Simulation summary

Calculations on monoclinic Ti15PtSi16 (No. 8) with r2SCAN meta-GGA yield a volume per atom of 14.7 A^3/atom. Calculations on orthorhombic Y3GaO6 (No. 36) with HSEsol yield a volume per atom of 12.9 A^3/atom. Calculations on tetragonal ScRh3Sb (No. 107) with r2SCAN meta-GGA yield a volume per atom of 18.3 A^3/atom. With r2SCAN meta-GGA, we obtain for Fe4Pt5Zn (C2/m) a volume per atom of 14.0 A^3/atom. Calculations on orthorhombic SrSnS3 (No. 62) with HSE06+D3 yield a volume per atom of 21.6 A^3/atom. Calculations on Zr2AuSb3 (P-4m2) with r2SCAN+rVV10 yield a volume per atom of 22.8 A^3/atom. Calculations on AgIn3As2Te2 (P-4m2) with HSE06 hybrid DFT yield a volume per atom of 31.2 A^3/atom. With r2SCAN meta-GGA, we obtain for orthorhombic SrLaCu4 (No. 71) a volume per atom of 21.3 A^3/atom. Calculations on orthorhombic Mg7NiTa16O48 (No. 69) with HSE06 hybrid DFT yield a volume per atom of 11.4 A^3/atom. Calculations on monoclinic Ca2V3O8 (No. 12) with r2SCAN+rVV10 yield a volume per atom of 11.9 A^3/atom. Calculations on tetragonal Tl24HgZn7Cl40 (No. 119) with HSEsol yield a volume per atom of 27.5 A^3/atom. Calculations on MoRu3P2 (Pmn21) with r2SCAN meta-GGA yield a volume per atom of 13.3 A^3/atom. With r2SCAN+rVV10, we obtain for monoclinic NaInGeSe4 (No. 14) a volume per atom of 29.4 A^3/atom. Calculations on cubic HfNi4Au (No. 216) with DFT (PBEsol) yield a volume per atom of 12.7 A^3/atom. Calculations on rhombohedral La15BiGa16O48 (No. 155) with HSE06 hybrid DFT yield a volume per atom of 11.7 A^3/atom. Experiment gives Ca (Fm-3m) a volume of 43.63 Å³/atom (299 K, diffraction). Calculations on fcc Ca with r2SCAN meta-GGA yield a volume per atom of 43.1 A^3/atom. Calculations on cubic ordered In1.5Ga0.5O3 (No. 206) with HSE06 hybrid DFT yield a volume per atom of 12.2 A^3/atom. With r2SCAN meta-GGA, we obtain for orthorhombic Lu2Ni2In (No. 65) a volume per atom of 19.1 A^3/atom. Calculations on monoclinic Y2(CN2)3 (No. 12) with r2SCAN meta-GGA yield a volume per atom of 12.7 A^3/atom. In the lab, TiS (R-3m) shows a volume of 14.86 Å³/atom (diffraction). Calculations on hexagonal TiS (No. 187) with r2SCAN meta-GGA yield a volume per atom of 14.8 A^3/atom. With r2SCANh, we obtain for Mg15ZnGa8P8N32 (P1) a volume per atom of 10.9 A^3/atom. With HSE06 hybrid DFT, we obtain for cubic Mg6VO8 (No. 225) a volume per atom of 9.8 A^3/atom. Calculations on orthorhombic BiSb3S6 (No. 26) with r2SCAN+rVV10 yield a volume per atom of 24.7 A^3/atom. With r2SCAN meta-GGA, we obtain for monoclinic Hf5O2N5 (No. 12) a volume per atom of 11.6 A^3/atom. As measured, LaNiO3 (R-3c) has a volume of 11.25 Å³/atom (diffraction). Calculations on orthorhombic LaNiO3 (No. 62) with r2SCAN meta-GGA yield a volume per atom of 11.3 A^3/atom. With r2SCAN meta-GGA, we obtain for Gd7Ni8AlO16 (P-1) a volume per atom of 15.0 A^3/atom. With HSEsol, we obtain for CaMg24Zn7Te32 (P-43m) a volume per atom of 32.3 A^3/atom. In the lab, ScPt (Pm-3m) shows a volume of 17.45 Å³/atom (diffraction). With r2SCAN+rVV10, we obtain for B2 ScPt (Pm-3m) a volume per atom of 17.5 A^3/atom. Calculations on CdSn3Nb2O9 (Cm) with r2SCAN meta-GGA yield a volume per atom of 15.5 A^3/atom. Calculations on orthorhombic InSe (No. 58) with r2SCAN+rVV10 yield a volume per atom of 26.3 A^3/atom. With r2SCAN meta-GGA, we obtain for orthorhombic PbCd2O4 (No. 55) a volume per atom of 13.4 A^3/atom. With r2SCAN meta-GGA, we obtain for monoclinic Co3Ir7 (No. 12) a volume per atom of 13.4 A^3/atom.